Computed values

calcium manganite in Pnma, no. 62 (FM state) was studied in mBJ, where its largest atomic spin magnetic moment equals 2.498 μB. In experiments on CaMnO3 (perovskite, Pnma), the ordered moment is 2.7 μB (for Mn, 97% of Mn as Mn4+). the sodium vanadium phosphide Na3VP2 in Ibam, no. 72 was studied in DFT (PBE), where its average volume per atom equals 21.8 Å^3/atom. SiGe7 in Amm2, no. 38 (-1% [010] uniaxial strain) was studied in DFT (PBE) (remark: without LO-TO splitting), where its top zone-centre optical mode equals 368 cm⁻¹. Within PET-OMAD-S (machine-learned potential), SnGe3 in P3m1 (-2.4% uniaxial strain along [0001]) is found to have an average volume per atom of 25.3 Å^3/atom. the sodium indium sulfide NaInS2 in R-3m, no. 166 (biaxial ε∥ = +3%, (0001) plane) was studied in GW (G0W0 from PBE), where its theoretical E_gap equals 2.83 eV. In experiments on unstrained NaInS2 (R-3m), the band gap is 2.3 eV. In7GaTeSe7 in P3m1 was studied in PBE+D3, where its theoretical E_gap equals 0.18 eV. Within DFT (PBE), MnP-type platinum monogermanide in Pnma, no. 62 is found to have a mean density of states in a window of roughly ±0.2 eV centred on EF of 0.267 states/eV per atom. Li2Sr6SbAsO12 in R-3 (+0.8% biaxial strain in the (11-20) plane) was studied in PW91, where its theoretical E_gap equals 3.07 eV. GaInNAs in R3m, no. 160 (under 4 GPa) was studied in optB88-vdW, where its theoretical E_gap equals 0.00 eV. BN in P-6m2 (at 1.5 GPa) was studied in GFN1-xTB (tight binding), where its average volume per atom equals 8.5 Å^3/atom. When BN (F-43m) at ambient pressure is measured, the volume is 5.91 Å³/atom (diffraction). Within DFT (LDA), a sheet of ScSbSeTe2 (+1% biaxial strain in its plane) (remark: without LO-TO splitting) is found to have a top zone-centre optical mode of 252 cm⁻¹. Within PBE+D3(BJ), the cadmium aluminum telluride CdAl2Te4 in I-4, no. 82 (under 4 GPa) is found to have a theoretical E_gap of 1.37 eV.